Computed values

DFT-r2SCAN run on Ba4Ge3O10 (space group I4/mmm), -0.75% uniaxial strain along [110] finished: energy difference ΔE with respect to the unstrained lattice = 0.609 meV per atom, uniaxial stress (tension positive) = -1.985 GPa
PET-MAD-S 1.6+D3(BJ) (machine-learned potential) run on Sb4TeSe5 (space group Cm) finished: min. optical phonon freq. at Γ (imag. as negative) = 46.87 cm-1
DFT-r2SCAN run on Y3Ru2Au (space group P4/mmm) finished: a-axis lattice constant = 3.449 Å, unit-cell edge length c = 10.44 Å, crystallographic density Dx = 8.906 g/cm^3, mean distance to the closest neighbouring atom = 2.954 Å, mean bond length at the Au site for 14-fold coordination = 3.250 Å
optPBE-vdW run on OsSbS (space group P21/c), on the lattice of FeSbS finished: calculated minimum direct band gap = 1.577 eV [experimental value: unstrained OsSbS (P21/c): band gap 1.2 eV (thermal gap, from data above 700 K, resistivity vs temperature)]
GFN1-xTB (tight binding) run on Cu3AgCl4 (space group I-42m), +1.6% biaxial strain in the (001) plane, other dimensions held finished: min. optical phonon freq. at Γ (imag. as negative) = 61.88 cm-1
DFT-PBEsol run on FrAgCu2TeSe (space group Cm), 1 + 1 superlattice finished: mean clamped-ion dielectric constant = 5.863, orientationally averaged refractive index in the long-wavelength limit = 2.421
DFT-r2SCAN run on KSbO2 (space group C2/c) finished: ΔEf = -1.71 eV/atom
DFT-PBEsol run on Rb6OTe2 (space group P-3m1) finished: G_VRH = 9.35 GPa, aggregate Young's modulus Y (VRH) = 23.44 GPa, second-order elastic constant C11 = 30.00 GPa, second-order elastic constant C12 = 7.72 GPa, second-order elastic constant C13 = 10.21 GPa
DFT-r2SCAN run on YZr2Ni2 (space group I4/mmm), on the lattice of YTa2Ni2 finished: mean distance to the closest neighbouring atom = 2.540 Å, avg. NN distance at the Zr site (4 neighbors) = 2.573 Å
DFT-PBEsol run on Sr2AuAl (space group R3m) finished: basal-plane ρλ = 18.40 10⁻¹⁶ Ω m², ρλ along the c-axis = 21.42 10⁻¹⁶ Ω m², isotropic Poisson ratio (VRH) = 0.314, longitudinal sound speed in the polycrystalline material = 2.701 km/s, polycrystalline transverse sound velocity = 1.407 km/s, θD from elastic constants = 144.1 K
DFT-PBEsol run on FeNi2Te4 (space group C2/m), at 10 GPa (remark: doubtful: the average over energy may be far from the value at the Fermi level itself, and can even change the other way) finished: density of electronic states g(E) within roughly 0.2 eV on either side of the Fermi level = 0.746 states/eV per atom
Tersoff (force field) run on orthorhombic tridymite (silica) (space group C2221) finished: cell volume per atom = 15.7 Å^3/atom [experimental value: volume 15.08 Å³/atom (diffraction)]